First-principles data

hexagonal AlW3C2 (P63/mmc)
functional: GGA-PBEsol
density of states within about 0.4 eV of the Fermi level: 0.635 states/eV per atom

tetragonal Al2CoRh (P4/mmm)
functional: SevenNet-l3i5 (machine-learned potential)
elastic constant C44: 94.58 GPa
Poisson's ratio (Hill average): 0.336
longitudinal speed of sound in a polycrystal: 6.421 km/s
transverse speed of sound in a polycrystal: 3.189 km/s
elastic Debye temperature: 456.7 K

Al3Cu2, thin film exposing the (010) face, approximately 9 Å thick, {331} in cubic notation, with indium replacing the outermost aluminum
functional: GGA-PBE
density of states within about 0.2 eV of the Fermi level: 0.366 states/eV per atom

laitakarite (Bi4Se3), neutral Bi-site vacancy (VBi) (next to 3 Bi and 3 Se), supercell size: 28 atoms, chemical potential limit: Se-rich
functional: PBE+D3(BJ)
formation energy: 0.99 eV

AlB2-type TaB2 (P6/mmm), neutral H interstitial defect (H_i), 24 atoms per supercell
functional: GGA-PBE
density of states within about 0.4 eV of the Fermi level: 0.311 states/eV per atom

rocksalt RbF (Fm-3m)
functional: r²SCAN
volume: 22.4 Å³ per atom
experiment: volume 22.43 Å³/atom (diffraction)

monoclinic NbTaO5 (P21/m), (010) face, 3.9 Å thick film
functional: LDA
electron affinity: 4.28 eV

cubic Fe (Fm-3m)
functional: GGA-PBE
remark: doubtful
density of states within about 0.4 eV of the Fermi level: 1.651 states/eV per atom